First-principles data

Nb3WSn2 in Amm2; hybrid DFT (HSE06); volume 18 Å³/atom
fluorite-type PtSn2 in Fm-3m, -1.2% biaxial strain in the (110) plane; PET-OMAD-S (machine-learned potential); volume 22 Å³/atom; vs expt.: unstrained PtSn2 (Fm-3m): volume = 22.25 Å³/atom (diffraction)
RbBC in P63/mmc, No. 194; PET-MAD-S 1.6 (machine-learned potential); volume 13 Å³/atom
Cu2CrBr6 in R-3, No. 148; rVV10; volume 25 Å³/atom